First-principles data

At the PBEsol+SOC level, a sheet of TiMoSe2Te2 (remark: doubtful: it includes the strain energy of another functional's geometry) shows a ΔHf of -0.57 eV per atom.
According to PBE+U, Ca2FeNiO5 (Ima2) has a ΔHf of -2.24 eV per atom.
At the optB86b-vdW level, Ti2MoN3 (P-3m1) (remark: doubtful: it includes the strain energy of another functional's geometry) shows a ΔHf of -1.43 eV per atom.
At the WC level, Ta3V3Sb2 (Pmm2) (remark: doubtful: it includes the strain energy of another functional's geometry) shows a ΔHf of -0.08 eV per atom.
At the r2SCAN meta-GGA level, Fe2CoPd (P2/m) (remark: doubtful: it includes the strain energy of another functional's geometry) shows a ΔHf of 0.02 eV per atom.
According to DFT (PBEsol), TiNbO4 (P21) has a ΔHf of -2.87 eV per atom.
At the DFT (PBEsol) level, ordered ZrS1.5Se0.5 (Imm2) shows a ΔHf of -1.53 eV per atom.
At the DFT (PBEsol) level, SrAl2SnO6 (I-42m) shows a ΔHf of -2.52 eV per atom.
At the RPBE level, BaCa2PbSe (P4/mmm) shows a ΔHf of -0.85 eV per atom.
According to DFT (PBEsol), In3P2As (Imm2) has a ΔHf of -0.20 eV per atom.
At the r2SCAN meta-GGA level, Mg3CdZn2Se6 (P3m1) shows a ΔHf of -1.12 eV per atom.
At the RPBE level, ordered Mg0.25Cd0.25Zn0.5O (P3m1) (P3m1 configuration, 30% heteroatomic pairs) (remark: doubtful: it includes the strain energy of another functional's geometry) shows a ΔHf of -1.46 eV per atom.
According to DFT (PBEsol), Co3NiSi8 (R-3m) has a ΔHf of -0.57 eV per atom.
According to DFT-LDA, NbNiGe2Si2 (F222) (remark: doubtful: it includes the strain energy of another functional's geometry) has a ΔHf of -0.07 eV per atom.
At the PET-OMat-S (machine-learned potential) level, Al2B2N3As (Pmm2) shows a ΔHf of -0.55 eV per atom.
According to PET-MAD-S 1.6 (machine-learned potential), CaBPF10 (P-62m) has a ΔHf of -3.28 eV per atom.
At the r2SCAN meta-GGA level, ZrAgZnC2 (I-4m2) shows a ΔHf of 0.43 eV per atom.
At the PW91 level, Ga2NAs (P3m1) (remark: doubtful: it includes the strain energy of another functional's geometry) shows a ΔHf of -0.06 eV per atom.
According to DFT (PBE), silicon carbide (P63mc) (remark: doubtful: it includes the strain energy of another functional's geometry) has a ΔHf of -0.24 eV per atom. Experiment gives SiC (3C, F-43m) a formation enthalpy of -62.7 kJ/mol (298 K).
At the DFT-LDA level, BaSc2B2O7 (R32) shows a ΔHf of -3.37 eV per atom.
According to r2SCAN meta-GGA, bismuth sodium titanate (P4mm) has a ΔHf of -2.64 eV per atom.
According to DFT-LDA, stannite-type copper zinc tin sulfide has a ΔHf of -0.60 eV per atom. As measured, Cu2ZnSnS4 (I-4) has a formation enthalpy of -468 kJ/mol, or -0.606 eV per atom (at 298 K, by reaction calorimetry from simple sulphides).
At the WC level, sodium niobium oxide (Pm-3m) (remark: doubtful: it includes the strain energy of another functional's geometry) shows a ΔHf of -2.56 eV per atom. In experiments on NaNbO3 (Pbcm), the formation enthalpy is -1315.9 kJ/mol, or -2.7277 eV/atom (298 K).
According to PBE+U, Sr3SbFeO6 (R-3c) has a ΔHf of -2.44 eV per atom.